First-principles data

We ran MACE-MPA-0 (machine-learned potential) on the (311) fluorite-type platinum dialuminide surface [Fm-3m] (3.6 Å slab) and found that its surface energy σ is 1.5 J/m². When P substituting for S (site 1 of 3) in a sheet of InAlS3 (1 in 24) is calculated with DFT-PBEsol (remark: doubtful), the ionization potential (IP) is 6.4 eV. We ran r2SCAN+D4 on the Te(S) defect (site 1 of 4) in monoclinic SbS2 [C2/m] (doped with 12.5% tellurium) and found that its theoretical widest band gap in the vicinity of the Fermi level is 1.104 eV and its theoretical occupied-unoccupied gap is 1.104 eV. We ran DFT-PBEsol on a (010) thin film of TiMo3 (approx. thickness: 9 Å, orientation: {110} (parent cubic basis)) and found that its unit-cell parameter a is 3.133 Å, its lattice constant b is 8.869 Å, its mean NN distance is 2.630 Å and its vertical height h between the lowest and highest atoms is 6.553 Å. We ran vdW-DF-cx on the (11-20) surface of SrCoGe2 [R-3m] (6.0 Å film) (remark: doubtful) and found that its total magnetic moment per atom is 0.1 μ_B/atom. We ran DFT-PBEsol on the (11-20) hexagonal ZrAuGa surface [P-6m2] (4.3 Å slab) and found that its density of states within about 0.2 eV of the Fermi energy is 1.231 states/eV per atom. We ran HSEsol on a (001) thin film of ScTiIr (thickness t ≈ 8 Å (ordered-cell indices), Y substitution at the outermost Sc sites) and found that its total magnetic moment per atom is 0.2 μ_B/atom. When tetragonal SrTe3 [P-421m] is calculated with AM05, the enthalpy of formation is -0.9 eV/atom. We ran DFT-PBEsol on the P(O) defect (site 2 of 3) in Cs3HSe2O8 phase III (doped with 12.5% phosphorus) and found that its net spin magnetic moment per cell is 1 Bohr magnetons. When a (001) thin film of Mg2Pd4Sn3 (t_film ≈ 9 Å, surface ∥ parent {0001}_hex, Ga replacing the outermost Sn) is calculated with DFT (r2SCAN), the work function φ is 4.7 eV. When monoclinic lanthanum disilicate [C2/m] is calculated with DFT-PBEsol, the V/N is 15 Å^3/atom. In experiments on La2Si2O7 (P-1), the volume is 13.17 Å³/atom (diffraction). We ran DFT (r2SCAN) on hexagonal NaAuTe [P63/mmc] and found that its theoretical occupied-unoccupied gap is 0.000 eV. When the Ge(Ga) defect in monoclinic AuGaS2 [Cc] (1 out of 8) is calculated with r2SCAN+D3(BJ)-ATM, the net spin magnetic moment per cell is 1 Bohr magnetons and the largest atomic spin magnetic moment is 0.176 Bohr magnetons. We ran r2SCAN+D3(BJ)-ATM on the Bi(W) defect in trigonal WMo3Se7Te [P3m1] (1 out of 4) (remark: doubtful: the moment doesn't fit the electron count, so bands are partly filled on this k-mesh) and found that its theoretical occupied-unoccupied gap is 0.000 eV. We ran DFT (r2SCAN) on the Te(S) defect (next to 1 Cd and 3 Mg) in triclinic Mg3Cd4S4Se3 [P1] (1 out of 8) and found that its ΔE_sub is 1.1 eV. When the (010) orthorhombic iridium tetrafluoride surface [Fdd2] (14.3 Å slab) is calculated with DFT (r2SCAN), the total magnetic moment per atom is 0.3 μ_B/atom. When the S(Br) defect (next to 6 K) in trigonal CsK2Br3 [P-3m1] (1 out of 12) is calculated with HISS (remark: doubtful), the theoretical widest band gap in the vicinity of the Fermi level is 2.795 eV. When the (100) tetragonal GeSi3 surface [P-4m2] (hydrogen-terminated film, 5.8 Å thick) is calculated with hybrid DFT (HSE06), the centre-to-centre vertical distance between the film's highest and lowest atoms other than hydrogen is 3.875 Å and the minimum interatomic distance excluding H atoms is 2.346 Å. We ran hybrid DFT (HSE06) on the neutral Va(Ir) defect (site 2 of 3) in tetragonal La2VIr4Si3 [P-4m2] (30-atom cell, chemical potentials of the pure elements) (remark: doubtful: it includes the strain energy of another functional's geometry) and found that its E_form is 3.2 eV. When the (010) orthorhombic Zr2Ti3N5 surface [Immm] (6.6 Å slab) is calculated with HISS (remark: doubtful), the density of states within about 0.2 eV of the Fermi energy is 0.326 states/eV per atom. We ran DFT (r2SCAN) on the neutral B(i) defect in rhombohedral ZrTaC2 [R-3m] (32-atom simulation cell) and found that its density of states within about 0.4 eV of the Fermi energy is 0.261 states/eV per atom. We ran DFT-PBEsol on the neutral H(i) defect in rhombohedral HfZrTi3N5 [R3m] (40-atom simulation cell) and found that its density of states within about 0.4 eV of the Fermi energy is 0.365 states/eV per atom. We ran DFT (r2SCAN) on a two-dimensional crystal of Ti2CF2 and found that its work function φ is 4.6 eV. We ran WC on the (11-20) surface of MoRu2Co [P-6m2] (6.7 Å film) and found that its total magnetic moment per atom is 0.5 μ_B/atom. When the neutral v(Tl) defect in monoclinic NiTl2PbO6 [C2] (30-atom simulation cell) is calculated with DFT-PBEsol (remark: doubtful: the cell isn't fully relaxed), the density of states within about 0.4 eV of the Fermi energy is 0.408 states/eV per atom, the spin polarisation near the Fermi level is -65.67 %, the net spin magnetic moment per cell is 3.017 Bohr magnetons and the largest atomic spin magnetic moment is 0.641 Bohr magnetons. We ran hybrid DFT (HSE06) on the (100) tetragonal Al4Si surface [I4/m] (12.5 Å slab) (remark: doubtful: it includes the strain energy of another functional's geometry) and found that its surface energy σ is 1.0 J/m². We ran rVV10 on monoclinic HfSeTe [Cm] and found that its enthalpy of formation is -1.0 eV/atom. We ran hybrid DFT (HSE06) on the (110) cubic Rb2NaRuF6 surface [Fm-3m] (9.0 Å slab) and found that its largest atomic spin magnetic moment is 0.737 Bohr magnetons. When the Sn(Sb) defect in orthorhombic InAlPSb [P2221] (1 out of 8) is calculated with hybrid DFT (HSE06), the theoretical widest band gap in the vicinity of the Fermi level is 0.560 eV and the theoretical occupied-unoccupied gap is 0.000 eV. We ran DFT (r2SCAN) on tetragonal iron distannide [I4/mcm] (remark: not the ground state) and found that its theoretical electronic band gap is 0.0 eV. We ran r2SCAN-L on the Ti(Nb) defect (site 4 of 4) in triclinic MgNb4O10 [P1] (1 out of 8) (remark: doubtful: it includes the strain energy of another functional's geometry) and found that its ΔE_sub is -1.2 eV. When the Sb(Sn) defect (site 4 of 5) in orthorhombic Sn5Ge3O8 [Pmm2] (1 out of 10) is calculated with r2SCAN+rVV10, the unit-cell parameter a is 5.213 Å, the lattice constant b is 5.228 Å, the lattice constant c is 9.095 Å, the average nearest-neighbor distance at the 4-coordinate dopant site is 2.094 Å and the atomic volume change ΔΩ/Ω0 is -2.430 %.